Formula, Space group, System, Method, Remark, Calculated energy band gap [eV], experiment
ordered Sc0.5In0.5N, "R-3m, #166", (10-10) plane strained biaxially by +2%, HSE06 hybrid DFT, -, 2.68, -
CuTaS3, "Pnma, #62", -, PBE0, "doubtful: the step to a band edge, which was taken from another method's bands, may not hold here", 1.83, band gap = 1.24 eV (photoluminescence)